Simulation summary

When Mg substituting for Ti (site 2 of 2) in Ti4InC2P (P-6m2) (1 in 16) is calculated with DFT-r2SCAN, the substitutional energy is 2.22 eV.

When a film, in (11-20) orientation, of KZrTe2 (about 8 Å thick, orientation given in the ordered crystal's axes, with sodium in place of the outermost potassium) is calculated with HSEsol, the calculated E_gap is 0.00 eV.

When Mn substituting for Si in HfPtSi (Pnma) (1 in 8) is calculated with MACE-MPA-0 (machine-learned potential), the substitutional energy is 1.95 eV.

When a Ge atom occupying an As lattice site (Ge_As) (site 2 of 2) in Cs2Mo3As3 (P-6m2) (1/12 substitution) is calculated with BEEF-vdW, the density of electronic states g(E) within roughly 0.4 eV on either side of the Fermi level is 0.572 states/eV per atom.

When the LuTeH(11-20) surface (P-6m2) (9.6 Å thick film) is calculated with DFT-r2SCAN, the EA is 3.26 eV.

When PtNiAgAl3 (P3m1) is calculated with PET-OMat-S (machine-learned potential), the G_VRH is 41.38 GPa, the aggregate Young's modulus Y (VRH) is 111.4 GPa, the single-crystal elastic constant C11 is 153.7 GPa, the single-crystal elastic constant C12 is 96.39 GPa, the single-crystal elastic constant C13 is 93.92 GPa and the single-crystal elastic constant C33 is 218.7 GPa.

When Ta2Re3W2 (Cm) is calculated with BEEF-vdW (remark: doubtful: it includes the strain energy of another functional's geometry), the mixing energy relative to Ta2W5 and Ta2Re5 in the C2/m structure is -46.51 meV per atom.

We ran DFT-HSE06 on a Sb atom occupying a Sn lattice site (Sb_Sn) (next to 4 Sn and 2 Te) in Sn3Te (P4/mmm) (1/24 substitution) and found that its density of electronic states g(E) within roughly 0.4 eV on either side of the Fermi level is 0.375 states/eV per atom.

We ran DFT-HSE06 on the BiAlTe3(0 1 0) surface (P21/m) (8.3 Å thick film) and found that its calculated E_gap is 1.54 eV.

When a Re atom occupying a Nb lattice site (Re_Nb) in Cu3Au-type NbIr3 (1/8 substitution) is calculated with DFT-HSE06, the density of electronic states g(E) within roughly 0.4 eV on either side of the Fermi level is 0.325 states/eV per atom.

We ran rVV10 on a Se atom occupying a Te lattice site (Se_Te) (site 1 of 4) in NbWMo2Te8 (P-6m2) (1/32 substitution) (remark: doubtful: the cells may differ in a second way, such as a distortion that only some of them made, so their differences needn't come from the stated change) and found that its density of electronic states g(E) within roughly 0.4 eV on either side of the Fermi level is 0.350 states/eV per atom.

When Nb5VCr2 (C2) is calculated with DFT-r2SCAN, the calculated E_gap is 0.00 eV.

We ran HSEsol on the Ba2MgBi2(1 1 0) surface (Cmc21) (9.6 Å thick film) and found that its calculated E_gap is 0.98 eV.

We ran HSE03 on a P atom occupying a S lattice site (P_S) (site 2 of 3) in TiMn2S6 (P-3m1) (1/24 substitution) and found that its total magnetization of the cell is 23.1 μ_B and its largest single-site spin moment (m_max) is 3.504 μ_B.

When the Ta4Nb2C5(1 1 0) surface (C2/m) (4.5 Å thick film) is calculated with r2SCAN+SOC (remark: doubtful: it includes the strain energy of another functional's geometry), the specific surface energy is 3.02 J/m2.

We ran r2SCAN+SOC on the rocksalt indium monoselenide(0 0 1) surface (Fm-3m) (11.6 Å thick film) (remark: doubtful) and found that its WF is 4.27 eV. Measurements on InSe (R3m) find a work function of 4.5 eV ((001) face, XPS secondary-electron cutoff).